BaSr₅V₂O₈(AsO₄)₂ in P-1, No. 2 by r2SCAN => ε_inf 3.38, lowest zone-center optical phonon frequency 25 cm-1, max. Gamma-point phonon frequency (incl. LO/TO splitting) 942 cm-1
ZrGa₃ in Pm-3m, No. 221 by r2SCAN => crystal density 7.29 g/cm³, formation energy ΔEcp relative to the most competing phases 40 meV/atom, cohesive energy per atom 4.03 eV/atom, Fermi-level density of states 0.36 per eV per atom
Hf₇Pd₃₅Te₁₂ in C2/m, No. 12, (010) facet by r2SCAN => r²SCAN adsorption energy E_ads of molecularly adsorbed H₂S -0.20 eV
Cs₂MgCl₄ in Pnma, No. 62 by r2SCAN+U, scaled to measurement => photoluminescence (PL) emission energy of divalent manganese from r2SCAN with a Hubbard U correction 2.26 eV
Pt3AuS4 in Cmmm by r2SCAN => E_f -0.40 eV/atom
ScS2 in Immm by HSE06 => theoretical electronic band gap 1.49 eV
Hf₅Si₃N in P6₃/mcm, No. 193 by PBEsol => incompressibility 175 GPa
Al2Ge3O9 in P321 by r2SCAN => crystal density 3.64 g/cm³, formation energy ΔEcp relative to the most competing phases 30 meV/atom, cohesive energy per atom 5.50 eV/atom
Bi₂O₃ in P-4, No. 81 by r2SCAN+D4 => total magnetic moment per atom 0.00 μB/atom
Ni₁₃Pd₂ in P-1, No. 2 by r2SCAN => site magnetic moment (max.) 0.84 Bohr magnetons, spontaneous magnetization 0.69 T, magnitude of the spin polarisation P at the Fermi energy 76 %, magnetic energy difference ΔE = E_other − EFM (lowest-energy other order) 121 meV per magnetic atom
PbGa3Te4 in C2/m by r2SCAN+rVV10 => theoretical electronic band gap 0.67 eV
Y3Zr2Sn2Sb in Cmcm, (011) surface by r2SCAN => work function Φ 3.50 eV
TlIn₄Al₆IrO₁₈ in P-31m, No. 162 by r2SCANh => volume 10.7 A^3/atom
BaLaScO₄ in Pnma, No. 62 by HSE06 => volume 15.4 A^3/atom
Ir₄Si₉ in I4/m, No. 87 by r2SCAN => incompressibility 185 GPa
Ti2CN in R-3m by r2SCAN => ⟨γ⟩_Wulff 1.57 J m⁻², fractional area of the dominant set of symmetry-equivalent faces on the Wulff polyhedron 100 %, flatness of the equilibrium crystal shape 1, crystal elongation from the Wulff construction 1, particle sphericity from the Wulff construction 0.81, E_f of a 5 nm nanoparticle -1.356 eV/atom
SrSn₂Se₅ in Pbam, No. 55, (121) facet by r2SCAN+rVV10 (remark: perhaps lowered by a distortion) => specific surface energy 0.45 J m⁻²
AgHBrF in Cmc2₁, No. 36, (150) facet by r2SCAN+rVV10 => specific surface energy 0.21 J m⁻²
HfFeSi2 in Pbam, (100) surface by r2SCAN => work function Φ 3.93 eV
Cs8Li5Cu3Te8 in Pm by HSE06+D3 => theoretical electronic band gap 2.32 eV
chalcopyrite InGaP₂ by HSE06 with spin-orbit coupling => theoretical electronic band gap 1.94 eV [experimental value: InGaP2 (alloy, F-43m): band gap 1.9 eV (295 K)]
Ca₂SeS in Pmmn, No. 59 by r2SCAN => total magnetic moment per atom 0.00 μB/atom
Ag₂BiO₄ in C2/c, No. 15 by r2SCAN => crystal density 8.71 g/cm³, formation energy ΔEcp relative to the most competing phases 3 meV/atom, cohesive energy per atom 3.33 eV/atom
Cu₂Ni₂Mo₃O₁₂ in Pnma, No. 62 by r2SCAN+U => site magnetic moment (max.) 1.68 Bohr magnetons, spontaneous magnetization 0.00 T, magnetic energy difference ΔE = E_other − EFM (lowest-energy other order) -5 meV per magnetic atom